PdAl<sub>2</sub>Se<sub>4</sub> (No. 111) by PET-OMAD-S (machine-learned potential) -> lowest zone-centre optic mode frequency (negative when imaginary) 65.71 1/cm
ordered Cs<sub>0.4</sub>Na<sub>0.6</sub>H (No. 12) by r2SCAN+SOC -> cell volume per atom 20.6 Å³/atom
Nb<sub>4</sub>Rh<sub>4</sub>Bi<sub>3</sub>Sb (No. 215) by DFT (r2SCAN) -> ΔH<sub>f</sub> -0.21 eV/atom
Li<sub>2</sub>CdSiSeTe<sub>3</sub> (No. 8) by DFT (r2SCAN) (remark: doubtful) -> orientationally averaged effective hole mass (harmonic average) 0.798 m_e
ordered Cs<sub>0.5</sub>Rb<sub>0.5</sub>NaSe (No. 99) by DFT-PBEsol -> isotropically averaged refractive index n(λ → ∞) 2.032, linear birefringence (e-ray index minus o-ray index) -0.007
HfIrSn (F-43m) by DFT-PBEsol -> ΔH<sub>f</sub> -0.69 eV/atom
Bi<sub>4</sub>O<sub>4</sub>TeSe (No. 65) by DFT (r2SCAN) -> cell volume per atom 19.6 Å³/atom
Au3AgBi2 (I4/mmm) by r2SCAN+SOC -> cell volume per atom 24.0 Å³/atom
BaLaAuO<sub>4</sub> (No. 107) by hybrid DFT (HSE06) (remark: doubtful) -> calculated bandgap 0.79 eV
HfTaGe4 (C2/m) by DFT (r2SCAN) (remark: without LO-TO splitting) -> highest-frequency Γ mode without LO–TO splitting 196 1/cm
LaAg<sub>3</sub>Al<sub>2</sub> (No. 191) by r2SCAN+SOC -> cell volume per atom 20.2 Å³/atom; vs expt.: volume = 20.21 Å³/atom (diffraction)
Ir<sub>2</sub>CuAgAl<sub>4</sub> (No. 21) by hybrid DFT (HSE06) -> bulk modulus B 184 GPa
stannite-type Cu<sub>2</sub>CdSiTe<sub>4</sub>, biaxially strained by +1% in the (001) plane by DFT (r2SCAN) -> cell volume per atom 28.2 Å³/atom
Ti3Co2Ir3 (P-62m), -1.2% uniaxial strain along [0001] by DFT (r2SCAN) -> near-Fermi-level density of states (DOS, window half-width ≈ 0.2 eV) 0.870 states/eV per atom, strain energy E<sub>s</sub> 1.999 meV/atom, applied uniaxial stress (σ > 0 for tension) -3.454 GPa
Sc<sub>3</sub>RuPt<sub>2</sub> (No. 123) by DFT-PBEsol -> bulk modulus B 158 GPa
HgGa<sub>4</sub>P<sub>4</sub>Se (No. 160) by DFT (LDA) (remark: doubtful: it includes the strain energy of another functional's geometry) -> ΔH<sub>f</sub> -0.35 eV/atom
ordered Cs<sub>0.2</sub>Rb<sub>0.8</sub>Cl (No. 71) by r2SCAN+D3(BJ)-ATM -> cell volume per atom 36.8 Å³/atom
delafossite AgAlO2 (R-3m) by WC -> cell volume per atom 11.1 Å³/atom; vs expt.: AgAlO2 (P63/mmc): volume = 11.09 Å³/atom (diffraction)
Hf<sub>3</sub>SiO<sub>8</sub> (No. 215) by DFT (r2SCAN) -> volumetric mass density 9.194 g/cm^3, average nearest-neighbour interatomic distance 1.896 Å, unit cell dimension a 4.999 Å, average distance from the Si site to its 4 nearest neighbors 1.671 Å
TlNiF<sub>6</sub> (No. 148) by DFT (r2SCAN) -> magnetic moment 0.12 Bohr magnetons per atom
HfNb<sub>5</sub>Pd<sub>2</sub> (No. 71) by DFT (r2SCAN) -> cell volume per atom 17.5 Å³/atom
ordered InCl<sub>0.4</sub>Br<sub>0.6</sub> (No. 12) by DFT-PBEsol (remark: doubtful) -> electron effective mass m* 0.23 m_e
Rb<sub>3</sub>SbTe<sub>3</sub> (No. 160) by MGGAC -> orientationally averaged effective hole mass (harmonic average) 0.924 m_e
Sr<sub>2</sub>CaSb<sub>2</sub> (No. 36) by mBEEF -> cell volume per atom 38.5 Å³/atom
Fe<sub>2</sub>Ga<sub>2</sub>Si (No. 12) by PBEsol+SOC -> near-Fermi-level density of states (DOS, window half-width ≈ 0.4 eV) 0.976 states/eV per atom
TaIrSi (No. 216) by DFT-PBEsol -> low-frequency dielectric constant 25.1
CaRuO<sub>4</sub> (No. 88) by hybrid DFT (HSE06) -> magnetic moment 0.00 Bohr magnetons per atom
rock-salt scandium mononitride, uniaxial [111] strain of +4.5%, laterally clamped by PET-MAD-S 1.6 (machine-learned potential) -> lowest zone-centre optic mode frequency (negative when imaginary) 317.1 1/cm
Sc4In3N7 (R-3m) by hybrid DFT (HSE06) (remark: doubtful: it includes the strain energy of another functional's geometry) -> ΔH<sub>f</sub> -1.07 eV/atom
ordered Mg<sub>0.2</sub>Zn<sub>0.8</sub>O (No. 139), biaxially strained by +1.5% in the (100) plane by revTPSS -> calculated bandgap 1.07 eV; vs expt.: Mg0.2Zn0.8O (wurtzite, P63mc): band gap = 3.58 eV (film, 300 K, UV-Vis transmittance and reflectance)
ZrTaV<sub>10</sub> (No. 12) by MACE-MPA-0 (machine-learned potential) -> lowest zone-centre optic mode frequency (negative when imaginary) 83.91 1/cm
NaBrF<sub>2</sub> (No. 194), pressurized to 4 GPa by PET-OMAD-S (machine-learned potential) -> cell volume per atom 16.1 Å³/atom